SrSF (Cmce), at 300 K by r2SCAN meta-GGA -> phonon thermal conductivity (κ_ph) 3.6 W/mK, isotopically pure lattice thermal conductivity 3.6 W/mK, lattice thermal conductivity at a grain size of 100 nm 2.6 W/mK, lattice thermal diffusivity (D_lat) 1.9 mm²/s, constant-volume volumetric heat capacity ρc_v 1.89 MJ/(m³ K), heat-capacity-weighted phonon–phonon linewidth in per cent of frequency 2.2
Pr₃UO₆Cl₃ (P6₃/m), at 600 K by r2SCAN meta-GGA -> κ_ph ∥ a 0.82 W/mK, lattice contribution to the b-axis thermal conductivity 0.82 W/mK, κ_ph ∥ c 1.7 W/mK
Ni₂GaSeS₂ (P1), at 300 K by r2SCAN meta-GGA -> phonon thermal conductivity (κ_ph) 3.5 W/mK, isotopically pure lattice thermal conductivity 3.5 W/mK, lattice thermal conductivity at a grain size of 100 nm 2.4 W/mK, lattice thermal diffusivity (D_lat) 1.7 mm²/s, constant-volume volumetric heat capacity ρc_v 2.01 MJ/(m³ K), heat-capacity-weighted phonon–phonon linewidth in per cent of frequency 1.4
MgNiF₄ (I4₁md), at 300 K by r²SCAN+U -> κ_ph ∥ a 12 W/mK, lattice contribution to the b-axis thermal conductivity 12 W/mK, κ_ph ∥ c 17 W/mK
NiAuF (Pmn2₁), at 300 K by r2SCAN meta-GGA (remark: metallic, and in good metals electrons carry most of the heat; the lattice part leaves out scattering by electrons, so may be too high) -> κ_ph ∥ a 2.9 W/mK, lattice contribution to the b-axis thermal conductivity 1.5 W/mK, κ_ph ∥ c 1.6 W/mK
InF₃ (R-3c), at 300 K by r2SCAN meta-GGA -> κ_ph ∥ a 4.1 W/mK, lattice contribution to the b-axis thermal conductivity 4.1 W/mK, κ_ph ∥ c 6.6 W/mK
alpha-V₂O₅, at 300 K by r²SCAN+rVV10 -> κ_ph ∥ a 11 W/mK, lattice contribution to the b-axis thermal conductivity 6.4 W/mK, κ_ph ∥ c 3.7 W/mK [lab value: thermal conductivity = 4.4 W/(m K) (298 K)]
MgHgZn2S4 (I-42m), at 300 K by r2SCAN meta-GGA -> κ_ph ∥ a 4.0 W/mK, lattice contribution to the b-axis thermal conductivity 4.0 W/mK, κ_ph ∥ c 3.2 W/mK
h-MnScO₃, at 600 K by r²SCAN+U -> κ_ph ∥ a 3.8 W/mK, lattice contribution to the b-axis thermal conductivity 3.8 W/mK, κ_ph ∥ c 6.2 W/mK
Sc3AlO6 (R-3), at 600 K by r2SCAN meta-GGA -> κ_ph ∥ a 8.5 W/mK, lattice contribution to the b-axis thermal conductivity 8.5 W/mK, κ_ph ∥ c 7.4 W/mK
TiMnIrSi (F-43m), at 300 K by r2SCAN meta-GGA -> phonon thermal conductivity (κ_ph) 18 W/mK, isotopically pure lattice thermal conductivity 18 W/mK, lattice thermal conductivity at a grain size of 100 nm 11 W/mK, lattice thermal diffusivity (D_lat) 6.1 mm²/s, constant-volume volumetric heat capacity ρc_v 2.87 MJ/(m³ K), heat-capacity-weighted phonon–phonon linewidth in per cent of frequency 0.48
AgCrTeO₆ (Cc), at 300 K by r2SCAN meta-GGA -> phonon thermal conductivity (κ_ph) 5.9 W/mK, isotopically pure lattice thermal conductivity 6.0 W/mK, lattice thermal conductivity at a grain size of 100 nm 4.2 W/mK, lattice thermal diffusivity (D_lat) 2.3 mm²/s, constant-volume volumetric heat capacity ρc_v 2.58 MJ/(m³ K), heat-capacity-weighted phonon–phonon linewidth in per cent of frequency 1.5
La3O4Br (Cmcm), at 300 K by r2SCAN meta-GGA -> phonon thermal conductivity (κ_ph) 3.4 W/mK, isotopically pure lattice thermal conductivity 3.4 W/mK, lattice thermal conductivity at a grain size of 100 nm 2.8 W/mK, lattice thermal diffusivity (D_lat) 2.0 mm²/s, constant-volume volumetric heat capacity ρc_v 1.74 MJ/(m³ K), heat-capacity-weighted phonon–phonon linewidth in per cent of frequency 2.7
Ca₂LaInSe₄ (P2/m), at 300 K by r²SCAN+rVV10 (remark: These force constants put the top of the spectrum at 230 cm⁻¹, where frozen waves give 243, so the fit is doubtful) -> κ_ph ∥ a 2.0 W/mK, lattice contribution to the b-axis thermal conductivity 2.2 W/mK, κ_ph ∥ c 1.7 W/mK
Ba₂AuTe₂F₂ (P-4m2), at 300 K by r²SCAN+rVV10 (remark: metallic, and in good metals electrons carry most of the heat; the lattice part leaves out scattering by electrons, so may be too high) -> κ_ph ∥ a 1.6 W/mK, lattice contribution to the b-axis thermal conductivity 1.6 W/mK, κ_ph ∥ c 1.0 W/mK
Ca₄MgSi₂N₆ (Fddd), at 300 K by r2SCAN meta-GGA -> phonon thermal conductivity (κ_ph) 3.6 W/mK, isotopically pure lattice thermal conductivity 3.7 W/mK, lattice thermal conductivity at a grain size of 100 nm 3.2 W/mK, lattice thermal diffusivity (D_lat) 1.6 mm²/s, constant-volume volumetric heat capacity ρc_v 2.23 MJ/(m³ K), heat-capacity-weighted phonon–phonon linewidth in per cent of frequency 2.3
NaBaP (P-62m), at 300 K by r²SCAN+rVV10 -> phonon thermal conductivity (κ_ph) 2.3 W/mK, isotopically pure lattice thermal conductivity 2.3 W/mK, lattice thermal conductivity at a grain size of 100 nm 1.6 W/mK, lattice thermal diffusivity (D_lat) 1.6 mm²/s, constant-volume volumetric heat capacity ρc_v 1.41 MJ/(m³ K), heat-capacity-weighted phonon–phonon linewidth in per cent of frequency 2.3
RuSi₄P₄ (P1), at 300 K by r2SCAN meta-GGA -> phonon thermal conductivity (κ_ph) 41 W/mK, isotopically pure lattice thermal conductivity 43 W/mK, lattice thermal conductivity at a grain size of 100 nm 15 W/mK, lattice thermal diffusivity (D_lat) 21 mm²/s, constant-volume volumetric heat capacity ρc_v 1.98 MJ/(m³ K), heat-capacity-weighted phonon–phonon linewidth in per cent of frequency 0.27
1T-PtS₂, at 300 K by r²SCAN+rVV10 -> phonon thermal conductivity (κ_ph) 89 W/mK, isotopically pure lattice thermal conductivity 91 W/mK, lattice thermal conductivity at a grain size of 100 nm 30 W/mK, lattice thermal diffusivity (D_lat) 46 mm²/s, constant-volume volumetric heat capacity ρc_v 1.94 MJ/(m³ K), heat-capacity-weighted phonon–phonon linewidth in per cent of frequency 0.27 [lab value: PtS2 (P-3m1): thermal conductivity = 85.6 W/(m K) (film, 4 nm, in the basal plane, 295 K, optothermal Raman)]
CrP2Se6 (R3), at 600 K by r²SCAN+rVV10 (remark: metallic, and in good metals electrons carry most of the heat; the lattice part leaves out scattering by electrons, so may be too high) -> phonon thermal conductivity (κ_ph) 1.6 W/mK, isotopically pure lattice thermal conductivity 1.6 W/mK, lattice thermal conductivity at a grain size of 100 nm 1.2 W/mK, lattice thermal diffusivity (D_lat) 0.98 mm²/s, constant-volume volumetric heat capacity ρc_v 1.66 MJ/(m³ K), heat-capacity-weighted phonon–phonon linewidth in per cent of frequency 3.7
Cu₂ZnSiTe₂S₂ (Fmm2), at 300 K by r2SCAN meta-GGA -> κ_ph ∥ a 4.9 W/mK, lattice contribution to the b-axis thermal conductivity 5.8 W/mK, κ_ph ∥ c 4.3 W/mK
orthorhombic LuCrO₃, at 300 K by r²SCAN+U -> phonon thermal conductivity (κ_ph) 8.1 W/mK, isotopically pure lattice thermal conductivity 8.1 W/mK, lattice thermal conductivity at a grain size of 100 nm 4.6 W/mK, lattice thermal diffusivity (D_lat) 2.7 mm²/s, constant-volume volumetric heat capacity ρc_v 2.95 MJ/(m³ K), heat-capacity-weighted phonon–phonon linewidth in per cent of frequency 1.5
LaZrSbO₆ (P312), at 300 K by r2SCAN meta-GGA -> κ_ph ∥ a 5.7 W/mK, lattice contribution to the b-axis thermal conductivity 5.7 W/mK, κ_ph ∥ c 4.4 W/mK
CdZn₄Te₄Se (Imm2), at 300 K by r²SCAN+rVV10 -> phonon thermal conductivity (κ_ph) 7.6 W/mK, isotopically pure lattice thermal conductivity 7.7 W/mK, lattice thermal conductivity at a grain size of 100 nm 3.3 W/mK, lattice thermal diffusivity (D_lat) 5.3 mm²/s, constant-volume volumetric heat capacity ρc_v 1.42 MJ/(m³ K), heat-capacity-weighted phonon–phonon linewidth in per cent of frequency 1.3